| Compound | Space group | System | observed | Method | Remark | Result |
|---|---|---|---|---|---|---|
| Ag2TaAsO6 | P-1 | on the lattice of Ag2VAsO6 | - | DFT-PBEsol | - | lowest zone-centre optic mode frequency (negative when imaginary) 26.92 1/cm; ⟨ε_∞⟩ 4.825; n_avg (long-wavelength limit, mean over directions) 2.197 |
| Ge4HfTa | C2/m | - | - | DFT (r2SCAN) | - | mean density of states in a window of roughly ±0.2 eV centred on E_F 0.405 states/eV per atom |
| BrCl3I2Pb3 | R3 | - | - | hybrid DFT (HSE06) | doubtful: it includes the strain energy of another functional's geometry | mixing enthalpy with respect to P3m1 PbClI and P3m1 PbClBr 0.693 meV per atom |
| Ti4ZnPd | Cmmm | - | - | DFT-PBEsol | - | heat of formation -0.32 eV per atom |
| LiMn3S4F2 | P-3m1 | +2% uniaxial strain along [11-20] | - | rVV10 | - | lowest zone-centre optic mode frequency (negative when imaginary) 28.58 1/cm |
| As3MoTaW | R3 | at the lattice parameters of TaWMoP3 | - | DFT-PBEsol | without LO-TO splitting | highest phonon wavenumber at q = 0 (without LO–TO splitting) 347 1/cm |
| CSc3 | R-3m | - | - | DFT-PBEsol | - | calculated density 3.196 g/cc; avg. NN distance r_NN 2.507 Å; lattice parameter a 3.275 Å; cell length c 24.64 Å; average distance from the Sc site to its first coordination shell 2.992 Å |
| silicon phosphide (SiP) | R-3m | at a pressure of 1.5 GPa | SiP (Cmc21) at ambient pressure: volume 20.64 Å³/atom (293 K, diffraction) | optPBE-vdW | - | mean atomic volume 20.3 Å³ per atom |
| AlGa3P2Sb2 | C2 | - | - | DFT-PBEsol | - | lowest zone-centre optic mode frequency (negative when imaginary) 68.27 1/cm |
| ordered AlAs0.4P0.6 | R3m | - | - | PET-OMat-S (machine-learned potential) | - | heat of formation -0.56 eV per atom |
| ScInAl2N4 | P-4m2 | - | - | DFT-PBEsol | - | conduction-band effective mass 0.27 m₀ |
| NaPSSe2 | Immm | - | - | DFT-PBEsol | - | heat of formation -0.41 eV per atom |